Q: What does r²SCAN+U give for CsFe(SeO4)2 (space group C2/m)?
A: The maximum local magnetic moment is 4.04 Bohr magnetons, the μ0M is 0.00 T and the energetic preference for ferromagnetism over the lowest-lying alternative ordering is -7 meV per magnetic atom.

Task: estimate the DFT-r2SCAN result for Nb2Ni2Be15 (space group R-3m).
Answer: magnetic moment 0.0 μB/atom

Task: estimate the DFT-HSE06 result for cubic PdMnK2F6 (space group Fm-3m).
Answer: maximum local magnetic moment 4.17 Bohr magnetons and μ0M 0.23 T

Task: estimate the DFT-HSE06 result for tetragonal bismuth copper selenium oxide (space group P4/nmm).
Answer: computed lowest direct bandgap 1.33 eV

Task: estimate the DFT-r2SCAN result for orthorhombic NiCoOCN2 (space group Pmn21).
Answer: magnetic moment 0.0 μB/atom

Q: What does r²SCAN+U+rVV10 give for monoclinic Cr(OH)Cl2·H2O (space group Cm)?
A: The ΔEf is -1.3 eV per atom.

Q: What does a Pourbaix diagram (r²SCAN+U, with tabulated energies of ions and oxides) give for tetragonal Fe4Sr4O11 (space group I4/mmm) (pH: 7)?
A: The Pourbaix decomposition energy at pH 7 and 1.23 V is 0.29 eV per atom, the dissolved plus gaseous atom fraction on an O- and H-free basis (pH = 7, E = 1.23 V) is 50 % and the PBR based on oxygen-containing solid products (pH 7, 1.23 V) is 0.4.

In the lab, Sn (α (gray tin), Fd-3m) shows a band gap of 0.0 eV (zero-gap).
Q: What does DFT-r2SCAN give for tetragonal elemental tin (space group I-42d) (NM calculation)?
A: The computed energy gap is 0.2 eV.

Q: What does DFT-HSE06 give for rhombohedral Li3SCl (space group R3m)?
A: The computed lowest direct bandgap is 4.29 eV.

Task: estimate the DFT-HSE06 result for Li4BeO2(O2) (space group Cmcm).
Answer: computed lowest direct bandgap 5.53 eV, crystallographic density Dx 2.27 g/cm3 and signed distance to the hull of all other phases (positive above) 173 meV per atom

Q: What does DFT-r2SCAN give for orthorhombic Zn2MgS3 (space group Imm2)?
A: The magnetic moment is 0.0 μB/atom.

Q: What does DFT-r2SCAN give for orthorhombic ordered Cs0.5Na0.5Co2As2 (space group Amm2)?
A: The ΔEf is -0.3 eV per atom.

Q: What does rev-vdW-DF2 give for tetragonal RhTi2H2 (space group I4/mmm)?
A: The ΔEf is -0.6 eV per atom.

Q: What does DFT-PBE give for hexagonal Zn2Au3Na (space group P6/mmm)?
A: The crystallographic density Dx is 10.35 g/cm3, the signed distance to the hull of all other phases (positive above) is 19 meV per atom, the cohesive energy (E_coh) is 2.33 eV per atom and the density of states at the Fermi level is 0.43 per eV per atom.

Task: estimate the PBEsol+DMFT at 600 K with a fixed double counting, paramagnetic result for trigonal Fe8Ti3Sc (space group P3m1) (double counting: fixed, kelvin: 600).
Answer: energy gap from paramagnetic DMFT 0.0 eV, DMFT quasiparticle mass enhancement m*/mb 2.0, DMFT-calculated electronic heat capacity coefficient per f.u. 117.4 mJ/(mol K²), largest PM-state long-lived site magnetic moment along one axis calculated with DMFT 0.9 Bohr magnetons and largest equal-time local moment along one axis in DMFT 2.01 Bohr magnetons

Experimentally, CaIn2S4 (Fd-3m) has a band gap of 1.98 eV.
Q: What does DFT-r2SCAN give for orthorhombic calcium indium sulfide (space group Imma)?
A: The computed energy gap is 0.9 eV.

Q: What does DFT-r2SCAN give for tetragonal U2RbO6 (space group P4/nmm) (remark: the magnetic order is undecided)?
A: The maximum local magnetic moment is 0.84 Bohr magnetons, the μ0M is 0.00 T and the energetic preference for ferromagnetism over the lowest-lying alternative ordering is 0.0 meV per magnetic atom.

Task: estimate the r²SCAN+rVV10 fit to orders, Monte Carlo result for trigonal Ni2SeBr2 (space group P-3m1) (transition: Néel).
Answer: Néel temperature from energy mapping 416 K

Task: estimate the DFT-r2SCAN result for cubic Be4CuFe (space group F-43m).
Answer: crystallographic density Dx 4.82 g/cm3, signed distance to the hull of all other phases (positive above) 125 meV per atom, cohesive energy (E_coh) 4.03 eV per atom and density of states at the Fermi level 0.35 per eV per atom

Task: estimate the r²SCAN+rVV10 result for KCr2O4 (space group P21/m).
Answer: computed energy gap 0.0 eV

Task: estimate the r²SCAN+U+rVV10 result for tetragonal TcVBr6 (space group P42/m).
Answer: crystallographic density Dx 4.55 g/cm3 and signed distance to the hull of all other phases (positive above) -17 meV per atom

Q: What does DFT-r2SCAN give for hexagonal AlBaSi (space group P-6m2)?
A: The volume per atom is 28 Å3/atom.

Q: What does HSEsol give for tetragonal Ag2BaSiTe4 (space group I-42m)?
A: The computed energy gap is 0.6 eV.

Task: estimate the DFT-r2SCAN result for monoclinic InCoLi2O4 (space group C2/m).
Answer: computed lowest direct bandgap 2.12 eV

Task: estimate the DFT-r2SCAN result for Eu2Nb2O7 (space group Fd-3m).
Answer: magnetic moment 1.3 μB/atom

Task: estimate the DFT-PBE result for trigonal Y2LuP3 (space group P-3m1).
Answer: ΔEf -1.6 eV per atom

Q: What does DFT-r2SCAN give for tetragonal Au2RhFe2 (space group I4/mmm)?
A: The maximum local magnetic moment is 3.37 Bohr magnetons, the μ0M is 0.00 T, the abs(P(EF)) is 0.0 % and the energetic preference for ferromagnetism over the lowest-lying alternative ordering is -29 meV per magnetic atom.

Q: What does r²SCAN+rVV10 give for tetragonal VTaO4 (space group I41md)?
A: The crystallographic density Dx is 7.47 g/cm3, the signed distance to the hull of all other phases (positive above) is -37 meV per atom and the cohesive energy (E_coh) is 7.10 eV per atom.

Task: estimate the r²SCAN+U result for monoclinic Fe2NiF8 (space group C2/m).
Answer: ΔEf -2.5 eV per atom

Task: estimate the r²SCAN+U+rVV10 result for orthorhombic caesium tetrachloroferrate(III) (space group Cmcm).
Answer: ΔEf -1.5 eV per atom

Task: estimate the DFT-PBE result for TaPtGa (space group F-43m).
Answer: crystallographic density Dx 13.30 g/cm3, signed distance to the hull of all other phases (positive above) -41 meV per atom and cohesive energy (E_coh) 6.01 eV per atom

Task: estimate the r²SCAN+rVV10 result for La2C6Sb (space group P-3m1).
Answer: crystallographic density Dx 5.49 g/cm3, cohesive energy (E_coh) 6.84 eV per atom and density of states at the Fermi level 0.27 per eV per atom